Computed values

crystal; space group; case; lab value; method; remark; largest single-site spin moment (m_max) [μB]
KDP-type H6AsNO4; -; Si-on-As substitution (Si_As), site fraction 1/4; -; HSE06; doubtful: the cell's symmetry or starting geometry may have kept it from a lower structure; 0.211
MoGaO3; C2/c; (110) surface, 13.4 Å film; -; HISS; not the ground state; 2.022
TiVO4; Imm2; -; -; LDA+U; -; 0.833
EuHgGeSe4; Ama2; -; -; r2SCAN; -; 6.898
monoclinic ferric arsenate; -; -; ordered moment 4.01 μB (for Fe, 4.2 K, time-of-flight neutron powder diffraction); PBEsol; not the ground state; 3.788
KNaGdTaO5; P4/nmm; -; -; vdW-DF2; -; 6.747
BaCrP2O7; P-1; -; -; PBEsol; -; 3.009
RbNa2NiO2; I4/mmm; (100) surface, 4.6 Å film; -; HISS; -; 0.951
Ca2FeReO6; P21/c; (010) surface, 8.3 Å film; -; r2SCAN; doubtful; 3.811
MoGeO4; I41md; (110) surface, 6.8 Å thick film; -; MS1; -; 0.000
CsRbCdNiF6; F-43m; -; -; LMBJ; not the ground state; 1.882
β-vanadium(V) oxide; P21/m; Br-on-O substitution (Br_O) (site 5 of 5), site fraction 1/20; -; r2SCAN; doubtful: differences from other cells or methods may come from unequal k-meshes, smearings or other settings; 0.236
TiTaNb2Co8; P-4m2; -; -; MS0; doubtful; 1.170
Fe3Co2Ni; P3m1; -; -; HISS; not the ground state; 3.155
BaAgVTe3; P21/m; (001) surface, 9.5 Å thick film; -; HSE06; -; 2.208
K3NaP2O6F2; P-3m1; neutral F self-interstitial (F_i), simulation box of 42 atoms; -; BEEF-vdW; -; 0.096
CsNiC2N2Cl; I4/mmm; -; -; WC; -; 1.487
VAlO3; P21/m; (001) surface, 14.0 Å thick film; -; r2SCAN+D3(BJ)-ATM; not the ground state; 1.687
europium hydride chloride; P4/nmm; -; -; B3PW91; -; 6.703
VMo2NbSe8; P-6m2; -; -; r2SCAN; -; 1.127
chromium dinitride; P-6m2; (11-20) surface, 5.4 Å thick film; -; PBEsol; -; 1.698
UNI; P4/nmm; 2D sheet, 2 monolayers; -; LDA+U; -; 1.633
α-PbCl2-type manganese(II) fluoride; -; (010) surface, 10.5 Å thick film; -; PBEsol; not the ground state; 4.346
zincblende magnesium telluride; -; Na-on-Mg substitution (Na_Mg), site fraction 1/16; -; mBJ; -; 0.096